Computed values

## Au2BrI (Amm2)
PBE+D3(BJ) results
cell parameter a: 3.820 Å
b-axis length: 6.984 Å
cell parameter along the c axis: 8.367 Å

## NbS2Cl2 (C2/m)
PBE+D3(BJ) results
cell parameter a: 6.198 Å
b-axis length: 11.07 Å
cell parameter along the c axis: 6.566 Å
lab value: a = 6.278, b = 11.091, c = 6.693 Å (crystal structure determination, on the paper's own axes)

## CoPt, (001) film, about 9 Å thick ({311} on the underlying cubic axes)
PBEsol results
cell parameter a: 2.665 Å
b-axis length: 8.779 Å
average nearest-neighbor distance: 2.529 Å
vertical distance between the top and bottom atoms: 7.345 Å

## TiNiSi (F-43m, No. 216)
PBEsol results
cell parameter a: 5.515 Å

## Ga4Al3Sb7 (Cm, No. 8), Mg_{Ga} center (site 3 of 4), sublattice concentration 1/12
r2SCAN results
cell parameter a: 7.555 Å
b-axis length: 4.361 Å
cell parameter along the c axis: 25.00 Å
⟨d_NN⟩ (dopant site, 4-fold coordination): 2.761 Å
volume change per atom: 0.696 %

## CuAu-I ordered InGaAs2 (P-4m2), Sn substituting for Ga, 1 in 8
PBE results
cell parameter a: 4.249 Å
cell parameter along the c axis: 6.028 Å
⟨d_NN⟩ (dopant site, 4-fold coordination): 2.699 Å
volume change per atom: 2.152 %

## B2Te5 (I4/m, No. 87)
PBEsol results
cell parameter a: 7.647 Å
cell parameter along the c axis: 6.088 Å

## ordered Hf0.6Zr0.4N (R-3m, No. 166), Sc_{Zr} center, with 16.7% scandium
PBEsol results
cell parameter a: 3.191 Å
cell parameter along the c axis: 39.13 Å
⟨d_NN⟩ (dopant site, 6-fold coordination): 2.256 Å
volume change per atom: -0.454 %

## BAl3As4 (Amm2, No. 38), Ge_{B} center, sublattice concentration 1/4
PBEsol results
cell parameter a: 3.918 Å
b-axis length: 7.813 Å
cell parameter along the c axis: 11.06 Å
⟨d_NN⟩ (dopant site, 4-fold coordination): 2.578 Å
volume change per atom: 3.146 %

## InGaO3 (R-3), Si substituting for Ga, 12.5% Si
PBEsol results
cell parameter a: 5.225 Å
cell parameter along the c axis: 14.18 Å
⟨d_NN⟩ (dopant site, 6-fold coordination): 1.840 Å
volume change per atom: -0.201 %

## MgCdCl2Br2 (Cm, No. 8)
PBE+D3(BJ) results
cell parameter a: 12.47 Å
b-axis length: 3.818 Å
cell parameter along the c axis: 6.624 Å
theoretical density: 3.953 g/cm^3
average nearest-neighbor distance: 2.596 Å
conventional unit-cell parameter β: 101.9 °

## Fe3Co (Cmmm, No. 65)
PBE results
cell parameter a: 2.847 Å
b-axis length: 4.042 Å
cell parameter along the c axis: 8.073 Å
theoretical density: 8.095 g/cm^3
average nearest-neighbor distance: 2.460 Å
closest atom–atom distance: 2.456 Å

## ordered Ge0.7Si0.3 (Cm, No. 8), Ga_{Si} center (site 2 of 3), sublattice concentration 1/9
PBE results
cell parameter a: 6.958 Å
b-axis length: 4.018 Å
cell parameter along the c axis: 16.58 Å
⟨d_NN⟩ (dopant site, 4-fold coordination): 2.467 Å
volume change per atom: 0.654 %

## Ti4NbN5 (C2/m, No. 12), S_{N} center (next to 2 Nb and 4 Ti), sublattice concentration 1/15
PBEsol results
cell parameter a: 10.09 Å
b-axis length: 3.031 Å
cell parameter along the c axis: 7.456 Å
⟨d_NN⟩ (dopant site, 6-fold coordination): 2.355 Å
volume change per atom: 3.712 %

## Hf2Ta2NbC5 (R-3m, No. 166)
r2SCAN results
cell parameter a: 3.207 Å
cell parameter along the c axis: 39.23 Å

## Al4P2AsSb (R3m, No. 160), Si_{Sb} center, sublattice concentration 1/4
PBE results
cell parameter a: 4.013 Å
cell parameter along the c axis: 39.95 Å
⟨d_NN⟩ (dopant site, 4-fold coordination): 2.427 Å
volume change per atom: -2.014 %

## CoPd, slab cut parallel to the (11-20) plane, ~8 Å thick
PBEsol results
cell parameter a: 4.186 Å
b-axis length: 4.595 Å
average nearest-neighbor distance: 2.419 Å
vertical distance between the top and bottom atoms: 6.838 Å

## antifluorite Na2Se
PBE results
cell parameter a: 6.843 Å
lab value: a = 6.809 Å (antifluorite)

## Zr3TaAl2C2 (P3m1, No. 156), N_{C} center (next to 6 Zr), sublattice concentration 1/8
PBEsol results
cell parameter a: 3.216 Å
cell parameter along the c axis: 14.33 Å
⟨d_NN⟩ (dopant site, 6-fold coordination): 2.246 Å
volume change per atom: -0.774 %

## R8 Ge
PBEsol results
cell parameter a: 9.860 Å
cell parameter along the c axis: 5.867 Å

## γ-Co2Zn11
PBEsol results
cell parameter a: 8.787 Å
lab value: a = 8.965 Å (296 K, diffraction)

## C3Si (P-4m2, No. 115), +1% biaxial strain in the (001) plane
PBEsol results
cell parameter a: 2.810 Å
cell parameter along the c axis: 4.083 Å

## Ti4GaAlC2 (P-6m2), B substituting for C, 1 in 8
PBEsol results
cell parameter a: 3.051 Å
cell parameter along the c axis: 13.51 Å
⟨d_NN⟩ (dopant site, 6-fold coordination): 2.142 Å
volume change per atom: 0.903 %

## HfSnO4 (Cmmm, No. 65)
LDA results
cell parameter a: 6.722 Å
b-axis length: 6.773 Å
cell parameter along the c axis: 3.176 Å
theoretical density: 8.298 g/cm^3
average nearest-neighbor distance: 2.058 Å
closest atom–atom distance: 2.054 Å

## ordered Ge0.25Si0.75 (P2/m, No. 10)
PBE results
cell parameter a: 6.445 Å
b-axis length: 3.906 Å
cell parameter along the c axis: 6.753 Å
theoretical density: 3.065 g/cm^3
average nearest-neighbor distance: 2.378 Å
conventional unit-cell parameter β: 90.02 °

## Bi3Sb3SeTe8 (P1, No. 1), As_{Bi} center (site 3 of 3), sublattice concentration 1/6
PBE+D3(BJ) results
cell parameter a: 4.276 Å
b-axis length: 10.34 Å
cell parameter along the c axis: 11.28 Å
⟨d_NN⟩ (dopant site, 6-fold coordination): 2.986 Å
volume change per atom: -1.360 %

## ordered In0.75Al0.25As (Cm, No. 8)
PBE results
cell parameter a: 7.436 Å
b-axis length: 4.294 Å
cell parameter along the c axis: 14.27 Å
theoretical density: 4.967 g/cm^3
average nearest-neighbor distance: 2.600 Å
average bond length from Al to its 4 closest atoms: 2.555 Å

## CoNi3Si8 (Pm-3m, No. 221)
PBE results
cell parameter a: 5.406 Å

## Sn2SiGeC4 (P-4m2, No. 115), In_{Sn} center, sublattice concentration 1/8
PBEsol results
cell parameter a: 3.334 Å
cell parameter along the c axis: 9.627 Å
⟨d_NN⟩ (dopant site, 4-fold coordination): 2.192 Å
volume change per atom: 0.129 %

## BaAg2HfO4 (C2/m, No. 12)
PBEsol results
cell parameter a: 12.49 Å
b-axis length: 3.388 Å
cell parameter along the c axis: 6.684 Å
theoretical density: 7.077 g/cm^3
average nearest-neighbor distance: 2.100 Å
conventional unit-cell parameter β: 98.74 °

## WMo (Cmmm)
PBEsol results
cell parameter a: 3.146 Å
b-axis length: 4.459 Å
cell parameter along the c axis: 4.433 Å
theoretical density: 14.95 g/cm^3
average nearest-neighbor distance: 2.718 Å
closest atom–atom distance: 2.718 Å

## Hf3Zr2S9Se (Cm, No. 8), As_{S} center (site 4 of 9), sublattice concentration 1/18
rVV10 results
cell parameter a: 32.10 Å
b-axis length: 3.687 Å
cell parameter along the c axis: 5.869 Å
⟨d_NN⟩ (dopant site, 3-fold coordination): 2.696 Å
volume change per atom: -0.240 %